formula	symmetry	system	theory	remark	calculated Eg [eV]	experiment
O4Sn3Zn	Fmm2, No. 42	-	PBE+D3(BJ)	-	1.21	-
zinc-blende tin carbide	-	-	SCAN	-	0.93	-
BST50	P4/mmm, No. 123	at 3 GPa	PBE+U	-	2.14	Ba0.5Sr0.5TiO3 (alloy, Pm-3m): optical gap 3.2 eV (film, spin-coated at 8000 rpm on Si, annealed at 850 C, Tauc plot from reflectance)
CoNiPdPt	Cmmm, No. 65	-	AM05	-	0.00	-
Pt5TlSi	P4/mmm	+1.5% biaxial strain in the (001) plane	PBE+rVV10L	-	0.00	-
Ge2Rh3Se2	R-3m, No. 166	-	LDA	-	0.00	-
RbBiF6	R-3	-	HSE06@PBE	-	5.43	-
strontium aluminum niobate	P4/mmm, No. 123	-1.6% biaxial strain parallel to (001)	optB88-vdW	-	0.30	-
Cl2Hf4P2Se3Te	-	2D slab	HSE06@PBE	doubtful: the step to a band edge, which was taken from another method's bands, may not hold here	0.31	-
wurtzite LiF	P63mc	-	GW (G₀W₀@PBEsol)	-	12.01	LiF (Fm-3m): band gap 13.7 eV (single crystal, optical absorption)
AgRb5Te3	P-62m, No. 189	at 2 GPa	PBEsol	-	1.05	-
C54-titanium disilicide	-	+1.5% [100] uniaxial strain	optB88-vdW	-	0.00	unstrained TiSi2 (Fddd): band gap 0 eV (a metal, no gap)